{"formula": "LiH4WNS4", "sg": "No. 82", "xc": "rVV10", "average volume per atom [Å^3/atom]": 16.9}
{"formula": "CdIn2GeN4", "sg": "I-42m", "xc": "PBEsol", "average volume per atom [Å^3/atom]": 14.2}
{"formula": "baddeleyite-type titanium dioxide", "sg": "No. 14", "xc": "r2SCAN", "average volume per atom [Å^3/atom]": 9.7, "experiment": "volume = 8.68 Å³/atom (diffraction)"}
{"formula": "HfV2Mo3", "sg": "Cmmm", "xc": "r2SCAN", "average volume per atom [Å^3/atom]": 15.6}